Computed values

rock-salt strontium oxide (space group Fm3̄m) by GW (G0W0@LDA) -> theoretical direct band gap 5.493 eV [experiment: smallest direct gap = 5.79 eV (at X, at an unstated temperature, by optical measurements, on a single crystal)]
α-quartz SiO2 (space group P3221) by PBE0 -> theoretical direct band gap 8.585 eV [experiment: SiO2 (P42/mnm): optical gap = 8.75 eV (single crystal, 290 K, optical absorption threshold)]
tetragonal CSiO₄ (space group I4₁md) by HSE06@PBE -> theoretical direct band gap 7.098 eV
tetragonal K₃TaNb₂O₉ (space group P4mm), +1.5% shear strain between [110] and [001] by DFT (PBEsol) (remark: doubtful: the cells may differ in a second way, such as a distortion that only some of them made, so their differences needn't come from the stated change) -> theoretical direct band gap 2.580 eV